Calculated properties

DFT-r2SCAN predicts that rhombohedral CoHf₂Re₃ (R3̄m, No. 166) has a cell volume per atom of 16.3 A^3/atom.
DFT-r2SCAN gives ScZrPS (R3m) a cell volume per atom of 18.4 A^3/atom.
DFT-r2SCAN predicts that tetragonal CaH₅PdY (I4mm, No. 107) has a cell volume per atom of 10.8 A^3/atom.
r²SCAN+U predicts that monoclinic tungstia (C2/m, No. 12) has a cell volume per atom of 13.8 A^3/atom. In the lab, WO3 (P21/c) shows a volume of 13.24 Å³/atom (diffraction).
DFT-r2SCAN gives rhombohedral H₆IrK₃Mg (R3̄m, No. 166) a cell volume per atom of 21.2 A^3/atom.
DFT-r2SCAN predicts that orthorhombic rubidium trifluorocadmate (Cmmm, No. 65) has a cell volume per atom of 17.3 A^3/atom.
DFT-r2SCAN predicts that orthorhombic caesium aluminate (Immm, No. 71) has a cell volume per atom of 20.5 A^3/atom. Experiment gives CsAlO2 (Fd-3m) a volume of 16.60 Å³/atom (diffraction).
r²SCAN+rVV10 predicts that monoclinic B₂C₃LaTh₂ (P2/m, No. 10) has a cell volume per atom of 16.5 A^3/atom.